Computed values

When face-centered cubic ruthenium is calculated with r2SCAN meta-GGA, the volume per atom is 14 Å^3/atom. When Ru (P63/mmc) is measured, the volume is 13.55 Å³/atom (diffraction).

When MgInAlO4 [R3m] is calculated with MACE-MPA-0 (machine-learned potential), the G_Hill is 66.60 GPa, the E_Hill is 174.6 GPa, the elastic stiffness coefficient c11 is 236.1 GPa, the elastic stiffness coefficient c12 is 119.4 GPa, the elastic stiffness coefficient c13 is 104.1 GPa and the elastic stiffness coefficient c33 is 257.4 GPa.

We ran PET-MAD-S 1.6 (machine-learned potential) on TiVGeSi3 [C2] (+0.8% uniaxial strain along [001]) and found that its energy relative to the unstrained structure is 0.907 meV per atom and its uniaxial stress (tension positive) is 2.623 GPa.

When Rb2WCl6 [Fm-3m] is calculated with r2SCAN meta-GGA, the volume per atom is 27 Å^3/atom. In experiments on Rb2WCl6 (Fm-3m), the volume is 27.42 Å³/atom (293 K, diffraction).